Computed values

formula & symmetry & case & functional & remark & result & lab value \\
\hline
Al$_{3}$P$_{2}$As & Cm, monoclinic & substitutional S on the P site (site 2 of 4), 12.5% S substitution & GGA-PBE & doubtful & total magnetization of the cell 0.113 Bohr magnetons; highest spin magnetic moment among all atomic sites 0.005 Bohr magnetons & - \\
GaAlNP & P3m1 & - & GGA-PBEsol & - & unit-cell edge length a 3.494 Å; length of lattice vector c 11.50 Å; density 3.871 g/cm³; average nearest-neighbor distance ⟨d$_{NN}$⟩ 2.064 Å; minimum distance between any two atoms 1.900 Å & - \\
(100)-oriented CoNi$_{2}$Si$_{6}$ surface & I4/mmm, tetragonal & 3.8 Å thin film & PET-OMat-S (machine-learned potential) & - & E$_{surf}$ 1.35 J m⁻² & - \\
(11-20)-oriented GaAlO$_{3}$ surface & R3c, rhombohedral & 7.3 Å thin film & vdW-DF & - & electron affinity 4.84 eV & - \\
lanthanum molybdenum sulfide & R-3, rhombohedral & neutral La self-interstitial, cell size N$_{atoms}$ = 30 & r2SCAN meta-GGA & doubtful: the average over energy may be far from the value at the Fermi level itself, and can even change the other way & mean density of states in a window of roughly ±0.4 eV centred on E$_{F}$ 0.141 states/eV per atom & - \\
(11-20)-oriented Cd$_{2}$SeTe surface & P3m1, trigonal & 6.7 Å thin film & GGA-PBE & - & IP 5.56 eV & - \\
WMo$_{3}$Te$_{4}$SSe$_{3}$ & Pm, monoclinic & - & LAK & - & harmonic mean of the directional hole effective masses 1.301 mₑ & - \\
(110)-oriented VNbN$_{2}$ surface & Cmc2$_{1}$, orthorhombic & 3.9 Å thin film & GGA-PBEsol & - & mean density of states in a window of roughly ±0.2 eV centred on E$_{F}$ 0.889 states/eV per atom & - \\
Li4Nb3Mn3Te2O16 & Cm & neutral Li vacancy (site 2 of 4), 28-atom cell & PBEsol+U & not the ground state & total magnetization of the cell 15 Bohr magnetons; highest spin magnetic moment among all atomic sites 4.603 Bohr magnetons & - \\
C14 ScRu$_{2}$ & - & substitutional Ti on the Sc site, 25% Ti substitution & GGA-PBE & doubtful: the average over energy may be far from the value at the Fermi level itself, and can even change the other way & mean density of states in a window of roughly ±0.4 eV centred on E$_{F}$ 1.078 states/eV per atom & - \\
Mg$_{3}$NiF$_{8}$ & P2/m, monoclinic & neutral H interstitial, cell size N$_{atoms}$ = 24 & GGA-PBEsol & - & total magnetization of the cell 3 Bohr magnetons; highest spin magnetic moment among all atomic sites 1.394 Bohr magnetons & - \\
Ga$_{3}$Al$_{2}$N$_{5}$ & Cm, monoclinic & neutral Al antisite on the Ga site (site 3 of 3), 30-site supercell, all Δμ = 0 relative to the elemental phases & rev-vdW-DF2 & doubtful: it includes the strain energy of another functional's geometry & defect formation enthalpy ΔH$_{f}$ -2.11 eV & - \\
(111)-oriented CaF2-type nickel disilicide surface & - & 15.7 Å thin film & r2SCAN meta-GGA & - & mean density of states in a window of roughly ±0.2 eV centred on E$_{F}$ 0.312 states/eV per atom & - \\
W2Mo5 & R-3m & - & PET-MAD-S 1.6 (machine-learned potential) & - & lowest ω$_{opt}$(Γ) (< 0 if imaginary) 125.7 cm-1 & - \\
(110)-oriented zinc-blende aluminum phosphide surface & F-43m, cubic & 11.6 Å thin film & HSE06@PBE & - & electron affinity 4.26 eV & - \\
Li4NH & I41/a & - & GGA-PBEsol & - & atomic volume 9.5 Å^3/atom & volume = 9.79 Å³/atom (293 K, diffraction) \\
In$_{2}$GaP$_{2}$Sb & P3m1, trigonal & substitutional Pb on the Ga site, on 1 of 4 sublattice sites & PBE+D3 & doubtful & total magnetization of the cell 0.407 Bohr magnetons; highest spin magnetic moment among all atomic sites 0.092 Bohr magnetons & - \\
Ta$_{2}$NbGe$_{6}$ & C222, orthorhombic & substitutional W on the Ta site, on 1 of 8 sublattice sites & GGA-PBEsol & doubtful: it includes the strain energy of another functional's geometry & energy of substitution 1.08 eV & - \\
TiRhCoAl & P4mm, tetragonal & - & GGA-PBE & - & mean density of states in a window of roughly ±0.2 eV centred on E$_{F}$ 0.653 states/eV per atom; average Fermi velocity 2.598 10⁵ m/s & - \\
In2TeSe & P3m1 & sheet, 2 layers & HSE06@PBE & - & calculated minimum vertical band gap 1.392 eV & - \\
(110)-oriented MnCoPd$_{2}$ surface & Pmmm, orthorhombic & 6.7 Å thin film & GGA-PBE & - & E$_{surf}$ 1.47 J m⁻² & - \\
YSc3In2P3N3 & C2/m & - & GGA-PBEsol & - & atomic volume 17.3 Å^3/atom & - \\
LiFeP & P4/nmm, tetragonal & - & GGA-PBEsol & doubtful: it includes the strain energy of another functional's geometry & formation enthalpy -0.71 eV atom⁻¹ & - \\
InGaNAs & R3m, rhombohedral & ε$_{biaxial}$ = -1%, strain plane (0001) in the ordered-cell basis & GGA-PBE & - & unit-cell edge length a 3.774 Å; length of lattice vector c 18.87 Å & - \\